Computed values

monoclinic Li4Cr2H13 [C2/m, monoclinic] / r2SCAN / ΔHf: -0.17 eV per atom
tetragonal Cs3GeF7 [P4/mbm, tetragonal] / r2SCAN / crystallographic density Dx: 4.60 g/cm^3 / E_hull (compound itself excluded from the hull): -7 meV/atom / cohesive energy Ec: 4.09 eV per atom
monoclinic Li3Mn4O8 [P2, monoclinic] / r²SCAN+U / crystallographic density Dx: 4.34 g/cm^3 / E_hull (compound itself excluded from the hull): 86 meV/atom / density of states at the Fermi level: 0.13 per eV per atom
hexagonal NaCu5S3 [P6_322, hexagonal] / r²SCAN+rVV10 / ΔHf: -0.44 eV per atom
tetragonal GdBe2Si2 [I4/mmm, tetragonal] / r2SCAN / largest site-resolved magnetic moment: 7.07 μB / magnetic polarization J: 0.00 T / magnitude of the spin polarization at the Fermi level: 0.0 % / magnetic energy difference ΔE = E_other − EFM (lowest-energy other order): -32.1 meV per magnetic atom
GaCr3MoSe8 [Cm] / PBE / crystallographic density Dx: 5.98 g/cm^3 / E_hull (compound itself excluded from the hull): 55 meV/atom / cohesive energy Ec: 3.78 eV per atom
cubic Hg3O2Cl2 [I2_13, cubic] / HSE06+D3 / mean atomic volume: 22.5 A^3/atom; vs expt.: Hg3O2Cl2 (P21/c): volume 19.73 Å³/atom (diffraction)
rhombohedral Al3O3(PO4) [R3m, rhombohedral] / r2SCAN / crystallographic density Dx: 3.34 g/cm^3 / E_hull (compound itself excluded from the hull): 18 meV/atom / cohesive energy Ec: 6.14 eV per atom
MgCl2·6H2O [C2/m] / r²SCAN+D3 / ΔHf: -1.27 eV per atom; vs expt.: formation enthalpy -2499.6 kJ/mol for MgCl2(H2O)6 (monoclinic, 298 K)
orthorhombic KTlI2 [Cmm2, orthorhombic] / r2SCAN / crystallographic density Dx: 3.92 g/cm^3 / cohesive energy Ec: 2.55 eV per atom
cubic V6AlP [Pm-3, cubic] / PBE / crystallographic density Dx: 5.76 g/cm^3 / E_hull (compound itself excluded from the hull): 27 meV/atom / cohesive energy Ec: 5.28 eV per atom / density of states at the Fermi level: 1.68 per eV per atom
CdCl2-type CoCl2 / r²SCAN+rVV10 / mean atomic volume: 22.3 A^3/atom; vs expt.: volume 21.09 Å³/atom (diffraction)
cubic Cs2TlBi [Fm-3m, cubic] / HSE06 / calculated Eg (direct): 0.92 eV
K3FeO4 [Pnma] / r2SCAN / crystallographic density Dx: 2.91 g/cm^3 / E_hull (compound itself excluded from the hull): -24 meV/atom / cohesive energy Ec: 3.93 eV per atom
orthorhombic Rb5Ni4O9 [Imm2, orthorhombic] / r2SCAN (remark: the magnetic order is undecided) / magnetization M: 0.28 μB/atom
rhombohedral Ba3Os2O9 [R3m, rhombohedral] / PBE / mean atomic volume: 15.2 A^3/atom
monoclinic LuCu5S4 [Pm, monoclinic] / r2SCAN / ΔHf: -0.71 eV per atom
NaAuSe2 [P21/c] / DD-r²SCANH with spin-orbit coupling / bandgap difference (lowest direct − fundamental, DD-r2SCANH): 0.10 eV
tetragonal RbPt4Sn4 [I4/m, tetragonal], spin polarisation off / r2SCAN / ΔHf: -0.51 eV per atom
RbKO [F-43m] / AFQMC on cohesion (against r²SCAN) / ΔE_coh (AFQMC − DFT): 0.01 eV per atom
Pd4AuIn6 [P4/mmm] / PBE / magnetization M: 0.00 μB/atom
tetragonal PbHg3Te4 [I-42m, tetragonal] / r²SCAN+rVV10 / mean atomic volume: 37.7 A^3/atom
D03 FeCo3, transition: Curie / r²SCAN linear response, Monte Carlo / TC (linear response): 2216 K
half-Heusler HfPtPb [F-43m] / r2SCAN / ΔHf: -0.79 eV per atom